Simulation summary

W2GeSi3 in No. 6 was studied in r²SCAN+rVV10, where its D(E) averaged from about 0.4 eV below to about 0.4 eV above E_F equals 0.115 states/eV per atom.
A neutral Te_S center in Sb2SSeTe in No. 160 (35 atoms per supercell) was studied in PBE+D3(BJ), where its theoretical largest E_g near the Fermi energy equals 0.374 eV and its theoretical highest occupied to lowest unoccupied eigenvalue gap equals 0.374 eV.
Within HSE06@PBE, AgBi2S3Br in No. 11 is found to have a theoretical E_g (direct) of 2.019 eV.
a (010)-oriented PtNiGeSi surface in No. 26 (t_film = 12.0 Å) was studied in MACE-MPA-0 (machine-learned potential), where its surface energy per unit area equals 1.5 J m-2.
Within PET-OMAD-S (machine-learned potential), the (11-20) surface of BiSb in R3m (9.0 Å film) is found to have a surface energy per unit area of 0.4 J m-2.
Within PBE+D3(BJ), a 2D form of berndtite (SnS2) in No. 164 (2 ML) is found to have a cleaving energy of 0.3 J m-2.
Within LDA, a (110)-oriented InGa surface in No. 221 (t_film = 15.0 Å) (remark: doubtful) is found to have a D(E) averaged from about 0.2 eV below to about 0.2 eV above E_F of 0.391 states/eV per atom.
A neutral Ir vacancy in B2 IrAl in Pm-3m (32-atom cell) was studied in PBE (remark: doubtful), where its D(E) averaged from about 0.4 eV below to about 0.4 eV above E_F equals 0.204 states/eV per atom.
Within WC, TaS2 in No. 166 is found to have a total density of states (TDOS) at E_F of 0.472 states/eV per atom and an average Fermi velocity of 6.242 10⁵ m/s.
A neutral V_Ge center (next to 4 Ge) in SiGe7 in No. 215 (32 atoms per supercell) was studied in PBEsol (remark: doubtful: the moment doesn't fit the electron count, so bands are partly filled on this k-mesh), where its theoretical highest occupied to lowest unoccupied eigenvalue gap equals 0.000 eV.
a (100)-oriented La4N3H3 surface in No. 10 (t_film = 18.0 Å) was studied in PBE, where its electron affinity equals 2.1 eV.
Within r2SCAN, TaNbN2 in No. 187 is found to have a D(E) averaged from about 0.4 eV below to about 0.4 eV above E_F of 0.067 states/eV per atom.
A 2D form of AlBN2 was studied in LDA, where its ionization energy equals 5.5 eV.
eta-AuSn4 in No. 68 was studied in PBEsol, where its a equals 6.489 angstrom, its cell length b equals 11.77 angstrom, its length of lattice vector c equals 6.520 angstrom, its D_calc equals 8.960 g/cm3, its ⟨d_NN⟩ equals 2.861 angstrom and its minimum distance between any two atoms equals 2.861 angstrom. Experiment gives it a = 6.516 Å (298 K, Bond X-ray diffractometry, on the paper's own axes). Experiment gives AuSn4 (η, PtSn4 type, Aea2) a density of 9.2 g/cm³.
BiSbSe3 in Cm was studied in PBE+D3(BJ), where its a equals 7.077 angstrom, its cell length b equals 4.084 angstrom, its length of lattice vector c equals 9.699 angstrom, its D_calc equals 6.933 g/cm3, its ⟨d_NN⟩ equals 2.864 angstrom and its Se–neighbour distance averaged over the 3 closest atoms equals 2.886 angstrom.
A 2D form of TiGaCl6 was studied in HSE06, where its theoretical highest occupied to lowest unoccupied eigenvalue gap equals 2.202 eV and its largest local magnetic moment (spin contribution) equals 0.902 μ_B.
A neutral V_O center (site 5 of 6) in Ga3AlO6 in No. 8 (30-atom supercell, referenced to the pure elements) was studied in PBEsol, where its formation enthalpy equals 4.4 eV.
Within PET-OMat-S (machine-learned potential), Ga2AlPAs2 in No. 119 is found to have a V/N of 23 Å3/atom.
The (10-10) surface of HfZr2CN2 in P-3m1 (8.4 Å film) was studied in r2SCAN (remark: doubtful: it includes the strain energy of another functional's geometry), where its surface energy per unit area equals 2.8 J m-2.
A neutral Hf vacancy (site 1 of 2) in Hf2TiVO8 in P1 (36-atom cell) was studied in r2SCAN, where its total magnetization of the cell equals 1 μ_B.
a (11-20)-oriented hexagonal La2O2S surface (t_film = 6.0 Å) was studied in WC (remark: doubtful: it includes the strain energy of another functional's geometry), where its surface energy per unit area equals 1.1 J m-2.
CsRbPtI6 in No. 216 was studied in r2SCAN, where its Hill-averaged shear modulus G_H equals 5.83 GPa, its isotropic Young's modulus in the Voigt–Reuss–Hill (VRH) scheme equals 14.89 GPa, its mixing energy relative to Rb2PtI6 and Cs2PtI6 in the Fm-3m structure equals 0.934 meV per atom, its Poisson's ratio (Voigt–Reuss–Hill average) equals 0.277, its polycrystalline P-wave velocity equals 1.913 km/s and its aggregate shear-wave velocity V_S equals 1.062 km/s.
In2WO6 in No. 136 was studied in WC, where its theoretical bandgap equals 1.2 eV.
Zn3SnTe4 in Pm-3m was studied in LDA (VWN) (remark: doubtful: it includes the strain energy of another functional's geometry), where its mixing energy relative to SnTe and ZnTe in the Fm-3m structure equals 35.03 meV per atom.